According to r2SCAN+rVV10, HfSb<sub>2</sub> (space group C2/m, monoclinic) has a shear modulus of 39 GPa and a Young's modulus of 102 GPa. At the r2SCAN level, LiAlN (0001) (space group P-3m1, trigonal) shows an ionization energy of 1.8 eV. According to HSE06, Zn3Ge7P6 (space group I-43m) has a theoretical band gap of 0.9 eV. According to r2SCAN, FeRhAl<sub>2</sub> (112) (space group I4/mmm, tetragonal) has a work function of 4.7 eV. At the r2SCAN level, WPt<sub>8</sub>Cu (118) (space group I4/mmm, tetragonal) shows a surface energy of 1.8 J/m². According to r2SCAN+rVV10, CuNiTe<sub>4</sub> (space group P-3m1, trigonal) (no spin) has a volume of 23 Å³ per atom. At the PBEsol level, Y<sub>2</sub>Ni<sub>2</sub>S (space group R-3m, rhombohedral) (remark: the magnetic order is undecided) shows a largest atomic moment of 0.26 μB, a magnetisation of 0.00 T, a size of the spin polarisation at Fermi level of 0.00 % and a lead of parallel spins over the best other order of 0.0 meV per magnetic atom. According to r2SCAN, Ba4Sr3IClF12 (space group P-6) has a volume of 19 Å³ per atom. According to r2SCAN, SrBi7Cu7RuO8Se8 (space group Pm) (remark: the magnetic order is undecided) has a magnetic moment of 0.1 μB per atom. At the HSEsol level, Cd<sub>2</sub>Nb<sub>2</sub>O<sub>7</sub> (space group I-42d, tetragonal) shows a theoretical least direct gap of 3.99 eV, a density of 6.36 g/cm³ and an energy above competing phases of 15 meV/atom. As measured, Cd2Nb2O7 (cubic, Fd-3m) has a density of 6.28 g/cm³ (298 K). According to r2SCAN, RaBa<sub>3</sub>SrO(O<sub>2</sub>)<sub>4</sub> (space group P4/nmm, tetragonal) has a density of 6.03 g/cm³, an energy above competing phases of 21 meV/atom and a cohesive energy of 4.66 eV/atom. At the r2SCAN+rVV10 level, NaLiMgSn<sub>2</sub>Se<sub>4</sub> (space group R3m, rhombohedral) shows a magnetic moment of 0.0 μB per atom. At the r2SCAN level, Sr<sub>4</sub>Ca<sub>2</sub>Pb<sub>2</sub>Mg<sub>3</sub>NiW<sub>4</sub>O<sub>24</sub> (space group P-1, triclinic) (remark: the magnetic order is undecided) shows a lead of parallel spins over the best other order of 0.0 meV per magnetic atom. At the DD-r2SCANH with spin-orbit coupling level, CdS (space group P63/mmc) shows a theoretical band gap of 1.4 eV. When CdS (P63mc) is measured, the band gap is 2.42 eV. At the r2SCAN level, Fe<sub>4</sub>GaB<sub>4</sub> (space group Immm, orthorhombic) shows a magnetic moment of 0.8 μB per atom. According to r2SCAN, Nd<sub>3</sub>CuSiS<sub>7</sub> (10-10) (space group P6<sub>3</sub>, hexagonal) has a surface energy of 0.7 J/m².